First-principles data

formula; symmetry; method; effective isotropic shear modulus μ [GPa]; isotropic Young's modulus [GPa]; aggregate Poisson's ratio; elastic stiffness coefficient c11 [GPa]; elastic stiffness coefficient c12 [GPa]; elastic stiffness coefficient c13 [GPa]; lab value
AlO(OH); Pmn21; optB88-vdW; 138; 323; 0.171; 407; 71.1; 96.7; shear modulus = 145.2 GPa (single crystal, Brillouin scattering)
chalcopyrite ZnGeAs2; I-42d; vdW-DF2; 30.4; 74.5; 0.227; 73.8; 31.0; 31.5; -
YCu2; Imma, orthorhombic; revTPSS; 23.5; 65.0; 0.385; 145; 65.6; 96.1; -
rutile cobaltous fluoride; -; optB86b-vdW; 30.8; 84.6; 0.373; 122; 108; 90.4; shear modulus = 39.2 GPa (single crystal, Voigt-Reuss-Hill average of measured single-crystal constants), Poisson's ratio = 0.347 (rutile, 298 K, Hill average from single-crystal elastic constants, ultrasonic pulse)
cubic perovskite potassium trifluoromanganate; Pm-3m, cubic; revPBE+D3; 26.3; 68.2; 0.298; 97.6; 35.8; 35.8; shear modulus = 32.5 GPa (VRH average of elastic constants of Aleksandrov et al.), Poisson's ratio = 0.294 (perovskite, single crystal, 298 K, Hill average of single-crystal constants, ultrasonic pulse), C11 = 114.6 GPa (perovskite, single crystal, 298 K, Brillouin light scattering), C12 = 39.7 GPa (perovskite, 293 K, sound velocity)
sphene (calcium titanosilicate); C2/c, monoclinic; PBE+D3; 69.5; 177; 0.270; 197; 76.1; 61.2; -
manganese(II) aluminate spinel; -; r2SCAN meta-GGA; 82.7; 218; 0.318; 277; 162; 162; shear modulus = 88.7 GPa (single crystal, Brillouin scattering), C11 = 271.3 GPa (single crystal, Brillouin scattering), C12 = 164.8 GPa (single crystal, Brillouin scattering)
rhodium triantimonide; Im-3, cubic; rev-vdW-DF2; 52.9; 133; 0.257; 178; 47.6; 47.6; -
TbB4; P4/mbm; PBE+D3; 153; 361; 0.180; 464; 80.9; 37.3; -
yttrium dialuminide; Fd-3m, cubic; r2SCANh; 71.0; 167; 0.179; 194; 33.3; 33.3; C11 = 171 GPa
rock-salt ytterbium(II) sulfide; Fm-3m, cubic; r2SCAN+D3; 58.4; 138; 0.178; 193; 10.2; 10.2; -
B2 TiFe; -; RPBE; 96.3; 246; 0.274; 367; 88.6; 88.6; C11 = 310 GPa (B2 (CsCl type), ultrasonic resonance and velocity), C12 = 86 GPa (B2 (CsCl type), ultrasonic resonance and velocity)
NaBrO3; P213; BEEF-vdW; 15.0; 37.2; 0.242; 44.9; 13.7; 13.7; shear modulus = 16.69 GPa (cubic, single crystal, 300 K, Hill average of single-crystal constants, adiabatic, ultrasonic pulse), Poisson's ratio = 0.265 (cubic, single crystal, 298 K, Hill average of single-crystal constants, adiabatic, ultrasonic pulse), C11 = 55.7 GPa (single crystal, 298 K, ultrasonic), C12 = 19.1 GPa (cubic, single crystal, 298 K)
brucite Mg(OH)2; P-3m1; PBE0; 35.8; 84.8; 0.184; 163; 46.8; 8.6; shear modulus = 33.4 GPa (Brillouin elastic constants), C11 = 156.7 GPa (brucite, trigonal, single crystal, 300 K, Brillouin scattering), C12 = 44.4 GPa (brucite (CdI2-type, trigonal), single crystal, 300 K, Brillouin spectroscopy), C13 = 12 GPa (brucite, trigonal, single crystal, 300 K, Brillouin scattering)
pyrochlore yttrium dititanate; -; MS2; 109; 277; 0.270; 356; 123; 123; C11 = 329.5 GPa (single crystal, resonant ultrasound spectroscopy)
cubic europous fluoride; -; r2SCAN+rVV10; 33.3; 87.8; 0.319; 128; 57.6; 57.6; shear modulus = 30.79 GPa (fluorite, single crystal, 300 K, Hill average of single-crystal constants, ultrasonic pulse), Poisson's ratio = 0.294 (fluorite, 300 K, Hill average, ultrasonic pulse), C11 = 107.4 GPa (fluorite, single crystal, 300 K, ultrasonic), C12 = 50.1 GPa (fluorite, single crystal, 77 K, ultrasonic)
δ-vanadium(III) nitride; -; revPBE+D3; 175; 449; 0.283; 713; 160; 160; "shear modulus = 142 GPa (NaCl type), Young's modulus = 380 GPa (cubic, 298 K); VN (Fm-3m): Poisson's ratio = 0.256 (film, VRH average of measured elastic constants), C12 = 135 GPa (film, line-focus acoustic microscopy); VN (cubic, Fm-3m): C11 = 530 GPa (epitaxial single-crystal film on MgO(001), 1.2 um thick, SAW velocity directional variation)"
Ca3Fe2Si3O12; Ia-3d, cubic; optB88-vdW; 79.4; 201; 0.267; 260; 86.6; 86.6; shear modulus = 90 GPa (andradite, garnet, single crystal, 298 K, 96 mol% andradite), C11 = 289 GPa (andradite, garnet, single crystal, 298 K, 96 mol% andradite), C12 = 92 GPa (andradite, garnet, single crystal, 298 K, 96 mol% andradite)
CsMnBr3; P63/mmc; revTPSS; 5.51; 14.2; 0.290; 20.6; 6.3; 3.5; -
lithium strontium hexafluoroaluminate (LiSAF); -; HSE06+D3; 33.1; 85.3; 0.289; 109; 41.6; 49.4; Young's modulus = 109 GPa (trigonal, 300 K)
eitelite Na2Mg(CO3)2; -; BEEF-vdW; 35.0; 88.1; 0.259; 159; 36.8; 22.5; -
pyrite-type PtSb2; Pa-3; r2SCAN+rVV10; 72.6; 182; 0.254; 254; 57.8; 57.8; C11 = 260 GPa (pyrite, single crystal, 298 K, ultrasonic pulse-echo), C12 = 68 GPa (pyrite, single crystal, 298 K, ultrasonic pulse-echo)
C16 copper dialuminide; -; HSE06 hybrid DFT; 35.0; 94.3; 0.348; 195; 58.3; 53.1; shear modulus = 41.4 GPa (4.2 K, ultrasonic pulse-echo), Young's modulus = 110 GPa, Poisson's ratio = 0.34 (4.2 K, ultrasonic pulse-echo)
ZrGeO4; I41/a; r2SCAN+D3; 99.6; 261; 0.313; 427; 182; 142; -